First-principles data

## (110) half-Heusler ScNiBi surface, slab thickness = 4.4 Å
HSE06 hybrid DFT results
computed band gap: 0.80 eV

## monoclinic NbMn2S6 (C2/m), freestanding sheet, 1L nanosheet
r2SCAN+rVV10 results
computed band gap: 0.00 eV

## In3Al2P5 (Cm), (010) surface, 6.1 Å film
HSEsol results
computed band gap: 1.27 eV
experiment: In3Al2P5 (alloy, P63mc): band gap = 2.23 eV (nanostructure, 300 K, photoluminescence)

## Sc2Ni2Zn, slab model of the (010) surface, ca. 8 Å thick, in the ordered crystal's own setting, outermost Ni sites occupied by Co
r2SCAN meta-GGA results
computed band gap: 0.00 eV

## YAg2In, slab model of the (110) surface, ~10 Å thick, outermost Ag replaced by Cd
HSE06 hybrid DFT results
computed band gap: 0.00 eV

## orthorhombic YbCoNiSi2 (F222)
HSEsol results
computed band gap: 0.00 eV

## Hf2Zr7 (P-62m), (10-10) surface, 22.4 Å film
HSE12s results
computed band gap: 0.00 eV

## Sc2NiAg (P4/mmm), (110) surface, 9.0 Å film
DFT (PBEsol) results
computed band gap: 0.00 eV

## (10-10) hexagonal Ti2Cu3Al surface (P63/mmc), slab thickness = 4.3 Å
r2SCAN meta-GGA results
computed band gap: 0.00 eV

## tetragonal Zr4In2N (I41/amd)
OFR2 results
computed band gap: 0.00 eV

## Ta3WRu2 (Imma), (001) surface, 13.4 Å film
DFT (PBEsol) results
computed band gap: 0.00 eV

## NpTe (Pm-3m), (110) surface, 10.4 Å film
DFT (PBEsol) results
computed band gap: 0.00 eV

## hexagonal CaSb (P63/mmc)
HSE06 hybrid DFT results
computed band gap: 0.00 eV

## WPd5Cu4 (P4/mmm), (110) surface, 7.9 Å film
HSE06 hybrid DFT results
computed band gap: 0.00 eV

## RbMgAgTe2, slab model of the (100) surface, ~9 Å thick, outermost Te replaced by Se
N12-SX results
computed band gap: 2.02 eV

## NiCu2 (P-3m1), (0001) surface, 12.2 Å film
HSE12s results
computed band gap: 0.00 eV

## (001) monoclinic Li2Ta3N5 surface (C2/m), slab thickness = 9.6 Å
r2SCAN meta-GGA results
computed band gap: 0.00 eV

## rhombohedral PbBi2S4 (R-3m), freestanding sheet, 2-layer
HISS+SOC results
computed band gap: 0.97 eV

## orthorhombic LaAlO3 (Imma)
DFT (PBEsol) results
computed band gap: 3.73 eV
experiment: LaAlO3 (perovskite, R-3c): band gap = 5.6 eV

## SrCa4Au2, slab model of the (001) surface, ca. 8 Å thick, in the ordered crystal's own setting, outermost Ca sites occupied by Mg
HSE06 hybrid DFT results
computed band gap: 0.00 eV

## (10-10) trigonal ScAg2InO4 surface (P-3m1), slab thickness = 11.2 Å
HSE12s results
computed band gap: 2.17 eV

## SrMgZn2F8 (Cmmm)
vdW-DF3-opt1 results
computed band gap: 4.66 eV

## (100) orthorhombic AgCu5 surface (Cmmm), slab thickness = 10.9 Å
HISS results
computed band gap: 0.00 eV

## rhombohedral HfBiTe (R-3m)
r2SCAN+D3(BJ) results
computed band gap: 0.00 eV